Computed values

tetragonal Ta2SrPbO6 (space group P4/mmm), -0.75% biaxial strain in the (110) plane by PET-OMAD-S (machine-learned potential) => volume 13.0 Å³ per atom
orthorhombic CdLaLiSb2 (space group Pmmm) by DFT-r2SCAN => elastic Debye temperature 219.0 K
trigonal Te (space group P3121), -1% biaxial strain in the (0001) plane by DFT-PBEsol => lowest optical phonon at the zone centre (negative if imaginary) 81.42 cm⁻¹
rhombohedral Ga3In2NAs4 (space group R3m) by SevenNet-l3i5+D3(BJ) (machine-learned potential) => lowest optical phonon at the zone centre (negative if imaginary) 27.58 cm⁻¹
rhombohedral AlInCdO4 (space group R3m) by PBEsol+D3 (remark: doubtful: the differences between the cells may be largely numerical noise or rounding) => hole mass (harmonic mean over directions) 2.733 m_e
monoclinic Sn2GeSiO8 (space group Pm), +1.5% biaxial strain in the (001) plane by DFT-PBEsol => longest distance from Si to its first shell of neighbours 1.928 Å, strain normal to the (001) plane -1.750 %
B1 GaAs by DFT-PBE => density of states within about 0.2 eV of the Fermi level 0.578 states/eV per atom, mean Fermi velocity 9.252 10⁵ m/s, energy relative to the wurtzite structure 297.4 meV/atom
trigonal Sn4ZrS10 (space group P-3m1) by GLLB-SC => mean electron effective mass 0.61 electron masses
hexagonal SnAg3 (space group P-6m2) by WC => volume 18.6 Å³ per atom [measured: SnAg3 (Pmmn): volume = 18.49 Å³/atom (diffraction)]
alpha-Sn by GFN1-xTB (tight binding) => bulk modulus 59 GPa [measured: bulk modulus = 42.5 GPa (semiconducting form)]
monoclinic W2ZnMgO8 (space group P2), +2.4% uniaxial strain along [001] by DFT-PBEsol => lattice constant a 4.647 Å, lattice constant b 5.658 Å, lattice constant c 5.048 Å, density 7.323 g/cm³, mean distance to the nearest neighbour 1.886 Å, shortest distance from Zn to its first shell of neighbours 2.032 Å
trigonal ReMoSe4 (space group P-3m1) by PBE+D3(BJ) => volume 19.4 Å³ per atom